r2SCAN run on TiErGe in #129 finished: DOS near EF (about ±0.2 eV) = 1.990 states/eV per atom, spin polarisation of the electronic states near the Fermi level = -82.96 %, maximum spin magnetic moment on a single atom = 2.586 μB [observed: ordered moment = 8.6 μB (for Er, 2 K, neutron powder diffraction)]
PBEsol run on Ba3Sr5Mg in Imm2 finished: formation energy per atom = 0.02 eV/atom
PBEsol run on NiPt4Co in #123, (1 0 1) face, 10.5 Å film finished: total magnetic moment per atom = 0.70 μB/atom
r2SCAN run on Al4Cu3Co in #123, (1 1 0) face, 4.1 Å film finished: work function Φ = 4.64 eV
r2SCAN+D3(BJ) run on Ca2TeCl2 in #164, Sb substituting for Te, 1 in 6 (remark: doubtful: it relaxed to a cell whose proportions differ from the given one's by over 8%) finished: M_tot per cell = 1 μB, maximum spin magnetic moment on a single atom = 0.452 μB
r2SCAN+SOC run on AlCuAg2 in #10, neutral Cu monovacancy, 32-atom cell finished: DOS near EF (about ±0.4 eV) = 0.269 states/eV per atom
r2SCAN run on Al4Ru5Mn in #123 finished: calculated energy band gap = 0.00 eV
r2SCAN+D3(BJ) run on U2S3OCl4 in #160 (remark: doubtful) finished: mh* (harmonic average over directions) = 3.953 m0
r2SCAN+D3(BJ)-ATM run on Pt2La3Ge4 in #12, (0 1 0) face, 6.5 Å film (remark: doubtful: it includes the strain energy of another functional's geometry) finished: surface energy σ = 1.35 J/m2
SevenNet-l3i5 (machine-learned potential) run on V4Cr4Mo in Cm finished: formation energy per atom = -0.11 eV/atom
r2SCAN run on VHf3C4 in #221 finished: unit-cell parameter a = 4.539 Å
r2SCAN run on Sc3VO7 in C2221, Zr substituting for V, 1 in 4 finished: unit-cell parameter a = 7.136 Å, lattice parameter b = 9.841 Å, c lattice constant = 6.969 Å, average distance from the impurity site to the 6 nearest atoms = 2.055 Å, volumetric strain based on volume per atom = 1.878 %